Simulation summary

RbNaSeO3 [P-3m1] / r2SCAN+rVV10 / V/N: 16.3 A^3/atom
Li2BeZnAs2 [P-4m2] / r2SCAN / optical permittivity ε_opt: 8.96 / min ω_opt(Γ): 79 1/cm / maximum zone-center phonon frequency with LO-TO splitting: 425 1/cm / frequency of the softest polar mode: 79 1/cm / static birefringence Δn(0): 1.32
NaMgBeF5 [C2/c] / HSE06 / calculated band gap: 9.52 eV
BeTe [P63mc] / PBEsol, with HSE06's band energies / basal-plane hole mobility (tetragonal, trigonal or hexagonal crystal): 750 cm2/V·s / percentage of hole resistivity due to acoustic phonon scattering (rounded to the nearest 5%): 20 %
MnF4 [Pna21] / r2SCAN+U / calculated band gap: 2.49 eV
Ta2Te [P4/nmm] / anisotropic Eliashberg theory in PBEsol / critical temperature within the anisotropic Migdal–Eliashberg formalism: 7.3 K
HgF [I4/mmm] / rev-vdW-DF2 / total magnetic moment per atom: 0.00 μ_B/atom
Cs4ThO4 [P42/nmc] / r2SCAN / crystallographic density Dx: 5.60 g cm⁻³ / signed distance to the hull of all other phases (positive above): 75 meV/atom / atomisation energy per atom: 4.34 eV/atom
wurtzite MnO [P63mc] / HSE06 / calculated minimum direct energy gap: 1.99 eV
LiCaGaF6 [P-31c], temperature: 300 / Boltzmann equation in PET-MAD, on a structure that the potential relaxed and DFT didn't / mean lattice thermal conductivity κL at 300 K (BTE, machine learning potential): 4.14 W m-1 K-1 / highest principal lattice thermal conductivity at 300 K from the Peierls–Boltzmann equation with a machine-learned force field: 4.33 W m-1 K-1 / lattice thermal conductivity along the least conductive direction at 300 K (BTE, machine-learned potential): 3.78 W m-1 K-1 / anisotropy factor κ_lat(max)/κ_lat(min) at T = 300 K from the BTE with MLIP force constants: 1.15 / average lattice thermal conductivity without isotope scattering at 300 K from the Boltzmann transport equation with a machine-learned interatomic potential: 4.15 W m-1 K-1 / avg. phonon linewidth/frequency (300 K, BTE, ML potential): 3.8 %
LiTiPtIn [F-43m] / r2SCAN / optical permittivity ε_opt: 19.89 / min ω_opt(Γ): 158 1/cm / maximum zone-center phonon frequency with LO-TO splitting: 392 1/cm
CsRb2LuF6 [P21/c] / r2SCAN / static dielectric constant ε0: 8.1
Ag2Cu3AuI6 [P-4m2] / optB86b-vdW / crystallographic density Dx: 6.66 g cm⁻³
Ca4BiTe2I [Cmmm] / a learned potential, harmonic, on a structure that the potential relaxed and DFT didn't / lowest Γ-point optical phonon frequency from a machine-learned potential (negative if imaginary): 45 1/cm / highest zone-centre mode wavenumber from an ML force field neglecting LO/TO splitting: 226 1/cm / minimum phonon frequency over cell-doubling q-points with a machine-learned interatomic potential (negative values denote imaginary frequencies): 35 1/cm / most negative phonon frequency (MLIP, 0 if no imaginary modes): 0 1/cm / highest phonon wavenumber calculated with a machine-learning force field: 228 1/cm / average phonon frequency from a machine-learning interatomic potential: 117 1/cm
Fr2HfCl6 [Fm-3m] / r2SCAN / calculated band gap: 4.70 eV
AcAlSi2 [P-3m1] / r2SCAN / crystallographic density Dx: 5.53 g cm⁻³ / signed distance to the hull of all other phases (positive above): -5 meV/atom / atomisation energy per atom: 4.60 eV/atom / electronic density of states at the Fermi level N(EF): 0.28 per eV per atom
KNaSb2S4 [C2] / r2SCAN / crystallographic density Dx: 3.30 g cm⁻³ / signed distance to the hull of all other phases (positive above): 19 meV/atom / atomisation energy per atom: 3.17 eV/atom
β-YSF / r2SCAN / calculated EP at the smallest direct gap: 2.04 eV
TiBeB [P-6m2] / PBEsol with the coupling to phonons / Sommerfeld coefficient: 3.52 mJ/(mol K²)
ScAlO3 [P63cm] / r2SCAN / V/N: 10.2 A^3/atom; vs observed: ScAlO3 (Pnma): volume 9.30 Å³/atom (293 K, diffraction)
TlIrI6 [R-3] / HSE06 / calculated band gap: 0.00 eV
Li3Pt2 [R-3m] / r2SCAN / minimum eigenvalue of the electron-phonon resistivity tensor ρe-ph at 300 K: 3.40 micro-ohm cm / resistivity anisotropy ρ_max/ρ_min: 7.41 / ρph(77 K) from Ziman's formula with r2SCAN: 0.74 micro-ohm cm / r2SCAN phonon-limited TCR at 300 K: 0.374 % per K / electron transport lifetime τtr at 300 K (Drude model, r2SCAN): 23.9 fs / r2SCAN plasma frequency: 6.55 eV
CsTl(NO3)2 [Pmm2], gap: HSE06, wavelength: 589, thickness: 500 / r2SCAN with independent particles and HSE06's gap, where absorption reaches 1 per μm (remark: by direct transitions alone, 0.86 eV above the indirect gap) / photon energy at α = 1 × 10⁴ cm⁻¹: 5.70 eV
YOs2 [Fd-3m] / PBEsol / ωln: 11.1 meV / λL (clean limit): 66 nm / superconducting coherence length in the clean limit: 20 nm / superconducting gap anisotropy on the Fermi surface: 50 % / λ⟨ω²⟩: 177 meV²
SnSbTe [P-3m1] / r2SCAN / crystallographic density Dx: 5.83 g cm⁻³ / signed distance to the hull of all other phases (positive above): 25 meV/atom / atomisation energy per atom: 2.84 eV/atom / electronic density of states at the Fermi level N(EF): 0.07 per eV per atom
KBiTi2O6 [R3] / HSE06 / total magnetic moment per atom: 0.00 μ_B/atom
C15 LaAl2 / isotropic Eliashberg theory in PBEsol / superconducting Tc within the isotropic approximation to Eliashberg theory: 2.9 K; vs observed: superconducting temperature 3.2 K
SrTa2Cl12 [I-42d] / r2SCAN+rVV10 / total magnetic moment per atom: 0.00 μ_B/atom
BaCeN2 [P63/mmc] / r2SCAN / calculated minimum direct energy gap: 1.18 eV
HgHfCl4 [C2/c] / r2SCAN, averaged at 300 K / avg. mh*: 1.34 m_0
Rh3Te4 [C2/m] / PBEsol, fully quasi-harmonic / PBEsol orientation-averaged coefficient of linear thermal expansion α at 300 K in the full quasiharmonic approximation: 9.3 ppm/K
ThP [Fm-3m] / r2SCAN / line resistivity at 8 nm linewidth and 300 K (square cross-section, r2SCAN): 23.6 micro-ohm cm